How well do first-principles methods describe CaCo3Ti4O12 (Im-3)?

Lattice constant a
- calculated, PBE+U: 7.498 Å
- measured: 7.44 Å (synchrotron X-ray powder diffraction)